First-principles data

[PET-OMat-S (machine-learned potential)] BaMnSb2 in I4/mmm, no. 139 (remark: not the ground state): V/N = 30.5 Å3/atom; vs measured: volume 31.22 Å³/atom (diffraction)
[BLYP] Pd2Ni2GeSi3 in Pm, +1% biaxial strain in the (001) plane, other dimensions held: electronic density of states near the Fermi level (within about 0.2 eV) = 0.322 states/eV per atom
[PBE] La2PtO4 in I4/mmm, no. 139 (remark: doubtful): electronic density of states near the Fermi level (within about 0.2 eV) = 0.163 states/eV per atom
[PBEsol] NaTlCl3 in Fm-3m, no. 225 (remark: without LO-TO splitting): highest Γ-point phonon frequency = 230 cm^-1
[RPBE] NaCuO in I4/mmm, no. 139, -2.4% (001) biaxial strain: elastic strain energy = 6.473 meV per atom, average of the two in-plane principal stresses (tension taken as positive) = -2.765 GPa
[HSE06@PBE] Ga2AlN3 in P3m1, no. 156, +0.5% (0001) biaxial strain: theoretical band gap = 3.41 eV; vs measured: Ga2AlN3 (alloy, P63mc): band gap 4.09 eV (film, photoluminescence peak)
[PET-MAD-S 1.6 (machine-learned potential)] Hf2Mo2C3 in R3m, no. 160: softest optical mode frequency at q = 0 (negative if unstable) = 62.71 cm^-1
[PW91] ordered Sc0.5Al0.5N in C2/m, no. 12 (remark: doubtful: it includes the strain energy of another functional's geometry): ΔE_f = -1.53 eV per atom
[GFN1-xTB (tight binding)] NbTi3O8 in P2/m: electronic density of states near the Fermi level (within about 0.4 eV) = 0.317 states/eV per atom
[PBE] face-centered cubic palladium: V/N = 15.5 Å3/atom; vs measured: volume 14.75 Å³/atom (diffraction)
[MACE-MPA-0 (machine-learned potential)] Ga2InN3 in P-3m1, no. 164: V/N = 10.8 Å3/atom
[PBEsol] Ti4CN in I-4m2, no. 119, +2% strain applied along the [100] axis: cell length c = 8.767 Å, theoretical density = 4.678 g/cm^3, average nearest-neighbour interatomic distance = 2.052 Å, shortest Ti nearest-neighbour distance = 2.040 Å, maximum distance from Ti to its first-shell neighbors = 2.129 Å, average lateral strain = -0.423 %
[PBE] ordered W0.5Mo0.5S2, ultrathin sheet: IP = 5.85 eV
[PBEsol] Mg3CdZn2S6 in P3m1, no. 156: cell length a = 3.944 Å, cell length c = 19.39 Å, theoretical density = 3.232 g/cm^3, average nearest-neighbour interatomic distance = 2.389 Å
[PBE] TaWCo3Cu in R3m, no. 160, +0.5% (0001) biaxial strain: V/N = 12.7 Å3/atom
[PBE] Co3NiSi4 in R3, no. 146, keeping the Co3PtSi4 lattice: electronic density of states near the Fermi level (within about 0.2 eV) = 0.433 states/eV per atom
[PBE] Na5LiS6 in Amm2, no. 38 (remark: without LO-TO splitting): highest Γ-point phonon frequency = 470 cm^-1
[r²SCAN] Ga2AlAs3 in P3m1, no. 156, +0.8% (0001) biaxial strain: elastic strain energy = 1.590 meV per atom, average of the two in-plane principal stresses (tension taken as positive) = 1.348 GPa
[HSE06@PBE] BiSbSeTe2, ultrathin sheet (remark: doubtful): IP = 5.42 eV
[PBE+D3(BJ)] Sb2SeTe2 in C2/m: ΔE_f = -0.12 eV per atom
[PET-OMAD-S+D3(BJ) (machine-learned potential)] beta-tritin tetranitride in P63/m, no. 176: C11 = 144.8 GPa, C12 = 110.3 GPa, C13 = 72.46 GPa, C33 = 253.4 GPa, C44 = -7.66 GPa
[PBEsol] alpha-Si3N4 in P31c, +1.5% biaxial strain in the (0001) plane: lattice strain Δd/d_0 of the (0001) planes = -0.822 %
[PET-MAD-S 1.6 (machine-learned potential)] ZrWMo2N4 in P2/m, no. 10: polycrystalline shear modulus in the Voigt-Reuss-Hill approximation = 173.9 GPa, Young's modulus (Voigt–Reuss–Hill average) = 434.5 GPa, VRH Poisson's ratio = 0.249, v_L (polycrystal) = 7.121 km/s, polycrystalline transverse sound velocity = 4.116 km/s, elastic Debye temperature θ_D = 619.8 K
[PBE] ordered NbAs0.25P0.75 in C2, no. 5, -3% strain applied along the [010] axis: cell length a = 4.814 Å, lattice parameter b = 11.15 Å, cell length c = 4.814 Å, theoretical density = 6.934 g/cm^3, average nearest-neighbour interatomic distance = 2.536 Å, shortest Nb nearest-neighbour distance = 2.513 Å
[PBE] ZrMoN2 in P-3m1, no. 164: ΔE_f = -0.90 eV per atom
[LDA] SnCuO2 in P4mm, no. 99 (remark: doubtful: it relaxed to a cell whose proportions differ from the given one's by over 8%): V/N = 13.9 Å3/atom
[r²SCAN+D3(BJ)] NbOCl3 (niobium oxide trichloride) in P-421m, no. 113, +3.6% strain along the [100] axis, no transverse cell relaxation: elastic strain energy = 0.900 meV per atom, axial stress under uniaxial loading (tensile positive) = 0.533 GPa
[PBE] PtNi3Si4 in Pmc21, no. 26, +2% strain applied along the [100] axis: cell length a = 3.457 Å, lattice parameter b = 11.41 Å, cell length c = 5.291 Å, theoretical density = 7.696 g/cm^3, average nearest-neighbour interatomic distance = 2.318 Å, shortest Ni nearest-neighbour distance = 2.285 Å
[PBEsol] ordered In0.4Ga0.6Sb in Imm2, no. 44: V/N = 30.9 Å3/atom
[PBE] InGa5P5As in P3m1, no. 156, -1% strain applied along the [0001] axis (remark: without LO-TO splitting): highest Γ-point phonon frequency = 373 cm^-1
[r²SCAN+rVV10] 2H-carborundum in P63mc, no. 186: theoretical band gap = 2.64 eV; vs measured: band gap 3.33 eV (2H, indirect)
[PBEsol] SrNbSbS6 in P312, no. 149, -1.5% strain applied along the [0001] axis (remark: doubtful): electronic density of states near the Fermi level (within about 0.2 eV) = 0.157 states/eV per atom